DFT results

AlInSb2 (P3m1), uniaxial [11-20] strain of -1%
functional: LDA
remark: without LO-TO splitting
maximum zone-center phonon frequency (no LO-TO splitting): 313 cm⁻¹

PdNiZn2 (Pmmm), +1.2% shear strain between [100] and [001]
functional: PET-OMat-S (machine-learned potential)
remark: without LO-TO splitting
maximum zone-center phonon frequency (no LO-TO splitting): 222 cm⁻¹

Cs2O3SSc2 (R-3m)
functional: SevenNet-0 (machine-learned potential)
remark: without LO-TO splitting
maximum zone-center phonon frequency (no LO-TO splitting): 789 cm⁻¹

Ga3InSSe3 (P3m1)
functional: r²SCAN+rVV10
remark: without LO-TO splitting
maximum zone-center phonon frequency (no LO-TO splitting): 322 cm⁻¹

Mo2Se3Te (P3m1)
functional: PBE+D3(BJ)
remark: without LO-TO splitting
maximum zone-center phonon frequency (no LO-TO splitting): 343 cm⁻¹

InS (P-6m2), +1.5% biaxial strain in the (0001) plane
functional: PBE+D3(BJ)
remark: without LO-TO splitting
maximum zone-center phonon frequency (no LO-TO splitting): 282 cm⁻¹
expt.: unstrained InS (Pnnm): highest zone-centre phonon 317.6 cm⁻¹ (single crystal, 300 K, Raman scattering)

AlHf2O8Ta (I-4)
functional: MACE-MPA-0 (machine-learned potential)
remark: without LO-TO splitting
maximum zone-center phonon frequency (no LO-TO splitting): 795 cm⁻¹

Ge3N8Sn3 (R-3m)
functional: SevenNet-0 (machine-learned potential)
remark: without LO-TO splitting
maximum zone-center phonon frequency (no LO-TO splitting): 738 cm⁻¹

Ir2N (Fm-3m)
functional: MACE-MPA-0 (machine-learned potential)
remark: without LO-TO splitting
maximum zone-center phonon frequency (no LO-TO splitting): 165 cm⁻¹

Pb5SnS4Se2 (P1)
functional: PET-OMat-S (machine-learned potential)
remark: without LO-TO splitting
maximum zone-center phonon frequency (no LO-TO splitting): 211 cm⁻¹

Al5Cu2Ni (Pmm2)
functional: PET-OMat-S (machine-learned potential)
remark: without LO-TO splitting
maximum zone-center phonon frequency (no LO-TO splitting): 353 cm⁻¹

C2PbSi (R3m)
functional: PET-OMat-S (machine-learned potential)
remark: without LO-TO splitting
maximum zone-center phonon frequency (no LO-TO splitting): 774 cm⁻¹

Mg2SSe (P4/mmm), uniaxial [110] strain of +0.75%
functional: r2SCAN
remark: without LO-TO splitting
maximum zone-center phonon frequency (no LO-TO splitting): 263 cm⁻¹

Co2NiW3 (P-3m1)
functional: EAM (force field)
remark: without LO-TO splitting
maximum zone-center phonon frequency (no LO-TO splitting): 245 cm⁻¹

AlGaInP3 (Imm2)
functional: PBEsol
remark: without LO-TO splitting
maximum zone-center phonon frequency (no LO-TO splitting): 426 cm⁻¹

Ca2O6SnZr (P4/mmm)
functional: rigid-ion Morse (force field)
remark: without LO-TO splitting
maximum zone-center phonon frequency (no LO-TO splitting): 985 cm⁻¹

AgAs2LaZn (P3m1), strained +1.8% in shear between [1-100] and [0001]
functional: PBEsol
remark: without LO-TO splitting
maximum zone-center phonon frequency (no LO-TO splitting): 198 cm⁻¹

Cs2GeCl6 (Fm-3m), -1.5% biaxial strain in the (001) plane
functional: PET-MAD-S 1.6 (machine-learned potential)
remark: without LO-TO splitting
maximum zone-center phonon frequency (no LO-TO splitting): 297 cm⁻¹

cubic strontium titanate, (001)-plane biaxial strain: +3%
functional: rigid-ion Morse (force field)
remark: without LO-TO splitting
maximum zone-center phonon frequency (no LO-TO splitting): 707 cm⁻¹
expt.: unstrained SrTiO3 (cubic perovskite, Pm-3m): highest zone-centre phonon 544 cm⁻¹ (single crystal, 300 K, infrared ellipsometry)

InO3Sc (R3c)
functional: PET-OMAD-S (machine-learned potential)
remark: without LO-TO splitting
maximum zone-center phonon frequency (no LO-TO splitting): 615 cm⁻¹

gamma-indium monoselenide, uniaxial [11-20] strain of +0.75%
functional: PET-MAD-S 1.6+D3(BJ) (machine-learned potential)
remark: without LO-TO splitting
maximum zone-center phonon frequency (no LO-TO splitting): 232 cm⁻¹
expt.: unstrained InSe (gamma (layered), R3m): highest zone-centre phonon 227 cm⁻¹ (Raman)

Au2Hf (I4/mmm)
functional: r2SCAN
remark: without LO-TO splitting
maximum zone-center phonon frequency (no LO-TO splitting): 145 cm⁻¹

CoNi3W8 (Pm-3m)
functional: SevenNet-0 (machine-learned potential)
remark: without LO-TO splitting
maximum zone-center phonon frequency (no LO-TO splitting): 248 cm⁻¹

rock-salt titanium nitride (Fm-3m), uniaxial [001] strain of +3%
functional: GFN1-xTB (tight binding)
remark: without LO-TO splitting
maximum zone-center phonon frequency (no LO-TO splitting): 303 cm⁻¹